Computed values

Compound & Symmetry & Case & Theory & Remark & V/N [Å³ per atom] & experiment \\
\hline
LiBaP & P$\bar{6}$2m, No. 189 & +1.6% biaxial strain in the (0001) plane & PBE+D3(BJ) & - & 25.6 & - \\
Cd$_{2}$HgZnS$_{4}$ & Cm, No. 8 & - & PBEsol & - & 21.9 & - \\
Li$_{2}$TaOsS$_{6}$ & R3, No. 146 & - & PBEsol & - & 17.2 & - \\
Fe & Fm$\bar{3}$m, No. 225 & - & SCAN & doubtful & 9.8 & volume 11.58 Å³/atom (diffraction) \\
ScGaAl$_{2}$N$_{4}$ & Cm, No. 8 & +2.4% biaxial strain in the (010) plane & MACE-MPA-0 (machine-learned potential) & - & 12.2 & - \\
HfPt$_{2}$Se$_{6}$ & P$\bar{3}$m1, No. 164 & - & PBE+D3(BJ) & - & 21.5 & - \\
GaAlSb$_{2}$ & P3m1, No. 156 & - & SCAN & - & 29.0 & - \\
GdY$_{2}$O$_{4}$Cl & P4/mmm, No. 123 & at 3 GPa & SevenNet-l3i5 (machine-learned potential) & - & 16.9 & - \\
AuCuSn$_{8}$ & C222, No. 21 & +2% uniaxial strain along [100] & PBEsol & - & 24.3 & - \\
MgHfTiO5 & Amm2 & -2.4% uniaxial strain along [001] & SevenNet-0 (machine-learned potential) & - & 12.5 & - \\
B1 CsI & - & +1.5% biaxial strain in the (001) plane & r²SCAN & - & 60.7 & unstrained CsI (Pm-3m): volume 47.62 Å³/atom (diffraction) \\
Co$_{3}$RuSi$_{4}$ & R3, No. 146 & - & PBEsol & - & 11.2 & - \\
Ba$_{2}$ZrTiO$_{6}$ & P4/mmm, No. 123 & at 8 GPa & CHGNet 0.3.0+D3(BJ) (machine-learned potential) & - & 13.4 & - \\
RbGeI$_{3}$ & Pm$\bar{3}$m, No. 221 & at 2 GPa & PBE & - & 39.2 & RbGeI3 (Pm-3m) at ambient pressure: volume 43.07 Å³/atom (diffraction) \\
KRbCd$_{2}$O$_{3}$ & R$\bar{3}$m, No. 166 & at 2 GPa & PET-MAD-S 1.6 (machine-learned potential) & - & 23.6 & - \\
Sc$_{4}$O$_{3}$S$_{3}$ & P2/m, No. 10 & - & SevenNet-0 (machine-learned potential) & - & 15.8 & - \\
Ga3AlP4 & P3m1 & - & PBEsol & - & 20.2 & - \\
PbSiGe$_{2}$ & R3m, No. 160 & - & PBE & - & 27.2 & - \\
TiVO4 & P-421m & -3% biaxial strain in the (100) plane & MACE-MPA-0 (machine-learned potential) & - & 10.3 & - \\
Ta$_{8}$CN$_{7}$ & Pm, No. 6 & +3% uniaxial strain along [100] & r²SCAN & - & 13.2 & - \\
CaPb$_{3}$ & Pm$\bar{3}$m, No. 221 & - & PET-OMat-S (machine-learned potential) & - & 30.6 & volume 29.25 Å³/atom (diffraction) \\
Ni$_{3}$In$_{2}$Sb$_{2}$ & Cm, No. 8 & -1.5% biaxial strain in the (010) plane & PBE & - & 18.2 & - \\
Pt$_{3}$Fe & P4/mmm, No. 123 & +1.2% biaxial strain in the (001) plane & MACE-MPA-0 (machine-learned potential) & - & 15.1 & unstrained Pt3Fe (Pm-3m): volume 14.42 Å³/atom (diffraction) \\
stishovite (SiO$_{2}$) & P4$_{2}$/mnm, No. 136 & - & LDA & - & 7.7 & volume 7.77 Å³/atom (diffraction) \\